Mg2Cd2ZnTe5 in R3m by HSE12 → theoretical VBM–CBM gap 2.32 eV
CaScZn4 in Pmmm by HSE → theoretical VBM–CBM gap 0.00 eV
wurtzite BeO in P63mc, #186, P = 6 GPa by DD-r2SCANH → theoretical VBM–CBM gap 11.82 eV [measured: BeO (wurtzite, P63mc) at ambient pressure: band gap = 10.6 eV]
InGa2Al3Sb6 in P3m1, -2% biaxial strain in the (11-20) plane by AM05 (remark: doubtful: the gap is so narrow that the bands may be crossed or inverted) → theoretical VBM–CBM gap 0.04 eV
Pb2Fe2OS2F2 in I4/mmm, #139, -1% (001) biaxial strain by HISS (remark: doubtful) → theoretical VBM–CBM gap 2.42 eV
Rb2MgICl3 in Immm, #71 by LDA → theoretical VBM–CBM gap 3.68 eV
ZrMo3CN3 in Amm2, #38 by r²SCAN → theoretical VBM–CBM gap 0.00 eV
KNaMgTe2 in I-4m2, #119 by GW (G0W0@r2SCAN) → theoretical VBM–CBM gap 3.23 eV